crystal & symmetry & system & functional & remark & result & observed \\
\hline
Al$_2$SiSe & No. 122 & at 4 GPa & HSE06 & - & computed band gap 1.69 eV & - \\
KO (potassium peroxide) & No. 64 & -1.5% uniaxial strain along [100] & B1WC & doubtful: the k-points may have missed a band edge, or a crossing of bands & computed smallest direct gap 4.132 eV & - \\
RbK4AgAs2 & R-3m & - & MACE-MPA-0 (machine-learned potential) & - & volume 33.6 Å³ per atom & - \\
KCN$_5$O$_2$ & No. 9 & -1% biaxial strain in the (001) plane & PET-MAD-S 1.6 (machine-learned potential) & - & energy relative to the unstrained cell 0.125 meV/atom; mean in-plane stress, positive in tension -0.185 GPa & - \\
Cs2NiCl5 & P4/mmm & - & HISS & - & volume 32.6 Å³ per atom & - \\
InAlPAs & No. 156 & - & AM05 & - & formation energy -0.30 eV per atom & - \\
rocksalt neptunium monosulfide & - & +2.4% biaxial strain in the (001) plane, other dimensions held & HSE12s & doubtful: the cells may be in different spin or electronic states, so their differences needn't come from the stated change & net magnetic moment 2.06 μB per atom & - \\
YbOCl (ytterbium oxychloride) & No. 166 & -3% uniaxial strain along [11-20], other dimensions held & HSE06+D3 & - & mean electron effective mass 1.14 electron masses & - \\
WCo3 & P-6m2 & - & GGA-PBEsol & - & net magnetic moment 0.95 μB per atom & - \\
Sc6GeTe3Se2 & C2/m & on the lattice of Y6GeTe3Se2 & GGA-PBEsol & - & bulk modulus 36 GPa & - \\
Fe2Pt5Zn & I4/mmm & spins ferromagnetic & WC & - & net magnetic moment 0.82 μB per atom & - \\
MnRuGe & No. 194 & on the lattice of MnCoGe & HISS & - & density of states within about 0.2 eV of the Fermi level 0.242 states/eV per atom; spin polarisation near the Fermi level 23.53 %; largest spin moment on one atom 3.842 μB & - \\
Rb2CuNiCl6 & P-3m1 & +2% biaxial strain in the (0001) plane & GGA-PBEsol & doubtful: the average over energy may be far from the value at the Fermi level itself, and can even change the other way & density of states within about 0.2 eV of the Fermi level 0.788 states/eV per atom & - \\
AuVS$_2$ & No. 166 & at 15 GPa & PBEsol+DMFT & - & largest lasting moment of a d shell in the paramagnet 0.223 μB; largest instantaneous moment of a d shell 1.823 μB; mass enhancement of the quasiparticles 1.223 & - \\
W$_2$P$_3$ & No. 12 & - & HSE06 & - & volume 15.3 Å³ per atom & - \\
Pb2SnZnSe4 & Pm & - & WC & - & computed smallest direct gap 1.340 eV & - \\
MnNi$_6$Ga & No. 187 & - & PET-OMat-S (machine-learned potential) & - & bulk modulus 164 GPa & - \\
Sr$_3$AsClBr$_2$ & No. 123 & - & r²SCAN & - & elastic constant C33 78.76 GPa; elastic constant C44 14.70 GPa; Poisson's ratio (Hill average) 0.234; longitudinal speed of sound in a polycrystal 4.083 km/s; transverse speed of sound in a polycrystal 2.406 km/s; elastic Debye temperature 244.7 K & - \\
La$_2$AgPb & No. 225 & - & GGA-PBEsol & - & bulk modulus 56 GPa & - \\
MnCoPd2Pt8 & I4mm & - & MACE-MPA-0 (machine-learned potential) & - & formation energy -0.09 eV per atom & - \\
tetragonal zircon BiVO4 & I41/amd & - & LDA & - & volume 13.9 Å³ per atom & volume 14.63 Å³/atom (diffraction) \\
ScPd$_2$Ga$_4$ & No. 166 & -2% uniaxial strain along [11-20] & HSE06 & - & volume 16.7 Å³ per atom & - \\
CoAl2 & Fm-3m & - & GGA-PBEsol & - & formation energy -0.26 eV per atom & - \\
wurtzite ZnTe & P63mc & -1.6% biaxial strain in the (10-10) plane & r²SCAN & - & volume 28.0 Å³ per atom & unstrained ZnTe (P63mc): volume 27.59 Å³/atom (diffraction) \\
In$_5$PBi$_2$Sb$_2$ & No. 119 & - & MACE-MPA-0 (machine-learned potential) & - & bulk modulus 41 GPa & - \\
In$_4$Ga$_3$P$_3$As$_4$ & No. 160 & - & vdW-DF-cx & doubtful: it includes the strain energy of another functional's geometry & formation energy -0.22 eV per atom & - \\
TiMnPd6 & P4/mmm & - & r²SCAN & - & volume 14.9 Å³ per atom & - \\
In5GaP6 & P3m1 & -1% biaxial strain in the (0001) plane & HSE06@PBE & - & computed band gap 1.24 eV & - \\
TiPt$_4$Al$_3$ & No. 123 & - & PET-OMat-S (machine-learned potential) & - & lowest optical phonon at the zone centre (negative if imaginary) -50.64 cm⁻¹ & - \\
MgCd$_2$HgS$_4$ & No. 156 & - & r²SCAN & - & formation energy -0.85 eV per atom & - \\
Ti2Mo2CN & Imm2 & -4.5% biaxial strain in the (100) plane, other dimensions held & optB88-vdW & - & density of states within about 0.2 eV of the Fermi level 0.806 states/eV per atom; energy relative to the unstrained cell 71.82 meV/atom; mean in-plane stress, positive in tension -22.68 GPa & - \\
C10H2F4O2S & P-1 & - & r2SCAN+D3(BJ) & without LO-TO splitting & highest zone-center phonon frequency 3275 cm⁻¹ & - \\